Calculated properties

1. In2Al3PAs4 (I-4m2), at 6 GPa: DFT (PBEsol) volume 22.5 Å³/atom
2. In2 Se4 Sn1 (C2/m, no. 12): PET-OMAD-S (machine-learned potential) volume 26.5 Å³/atom
3. Pb1 Si1 Sn3 (R3m, no. 160): DFT (r2SCAN) volume 33.2 Å³/atom
4. ordered ZnSe₀.₅S₀.₅ (P-4m2, no. 115): Stillinger-Weber (force field) volume 21.5 Å³/atom
5. Ag2 Hg1 S4 Sn1 (I-42m, no. 121): DFT (r2SCAN) volume 24.7 Å³/atom
6. Mo1 Ti1 Zn4 (F-43m, no. 216): SevenNet-0 (machine-learned potential) volume 14.4 Å³/atom
7. Ge5SSe3Te (R3m), +1% biaxial strain in the (0001) plane: HSEsol volume 22.7 Å³/atom
8. BaCu2Al (R-3m), +1.5% uniaxial strain along [0001]: PET-MAD-S 1.6 (machine-learned potential) volume 23.3 Å³/atom
9. ordered Cs₂AuP₀.₅As₀.₅ (Amm2, no. 38): DFT (r2SCAN) volume 36.1 Å³/atom
10. As2 Hg1 Sn1 (I-42d, no. 122): hybrid DFT (HSE06) volume 28.5 Å³/atom
11. Cs1 N1 O2 (Amm2, no. 38): PBEsol+D3 volume 19.5 Å³/atom
12. Fe8 Pd1 (I4/mmm, no. 139): HISS (remark: doubtful: the cell isn't fully relaxed) volume 13.7 Å³/atom
13. ordered Ba₀.₅Ca₀.₅Te (P6₃/mmc, no. 194): DFT (r2SCAN) volume 37.8 Å³/atom
14. Sr4BiTe2Br (I4/mmm): PBEsol+D3 volume 35.2 Å³/atom
15. ordered Hf₀.₂₅Zr₀.₂₅Ti₀.₅TaGe (Amm2, no. 38): BEEF-vdW volume 18.1 Å³/atom
16. LaYO3 (P-6m2): SOGGA volume 20.1 Å³/atom
17. Ag1 I5 Zn2 (P1, no. 1), under 4.5 GPa pressure: DFT (PBEsol) volume 28.9 Å³/atom
18. As1 I6 In1 Na2 (R3, no. 146): PET-OMAD-S (machine-learned potential) volume 37.9 Å³/atom
19. rutile SnO2 (P42/mnm), +0.8% uniaxial strain along [110]: AM05 volume 12.3 Å³/atom; vs lab value: unstrained SnO2 (P42/mnm): volume = 11.92 Å³/atom (diffraction)
20. CrB-type YGe, ε_[100] = -2.4%, uniaxial: r²SCAN+SOC volume 22.5 Å³/atom
21. La2IrCuC (P4/mmm): DFT (r2SCAN) volume 21.9 Å³/atom
22. Ag1 Cu1 Mg2 Sb2 (P-4m2, no. 115): WC volume 21.6 Å³/atom
23. ordered AlP₀.₄As₀.₄Sb₀.₂ (R3m, no. 160), under 6 GPa pressure: DFT (r2SCAN) volume 21.6 Å³/atom
24. ordered Ga₀.₅Al₀.₅Sb (R3m, no. 160): vdW-DF-cx volume 30.0 Å³/atom
25. ordered HgSe₀.₇₅S₀.₂₅ (Amm2, no. 38): MACE-MPA-0 (machine-learned potential) volume 31.7 Å³/atom
26. Al3 As4 B1 (R3m, no. 160): DFT (PBEsol) volume 20.6 Å³/atom
27. Ag1 Ca2 I1 O6 (R3, no. 146), ε_[1-100] = +3%, uniaxial: MACE-MPA-0+D3(BJ) (machine-learned potential) volume 14.3 Å³/atom
28. F6 Sr1 Ti1 (R-3m, no. 166): r²SCAN+rVV10 volume 12.7 Å³/atom
29. SnCd4Se5 (I-4), +1% biaxial strain in the (001) plane: PET-MAD-S 1.6 (machine-learned potential) volume 30.8 Å³/atom
30. F6 Sr1 Zr1 (Fm-3m, no. 225): PET-MAD-S 1.6 (machine-learned potential) volume 21.8 Å³/atom
31. Heusler HfPd2Sn (Fm-3m), -1.6% biaxial strain in the (001) plane: hybrid DFT (HSE06) volume 17.6 Å³/atom
32. In2 Nb2 Ni1 Pd1 Zn2 (P-4m2, no. 115): DFT (PBEsol) volume 16.0 Å³/atom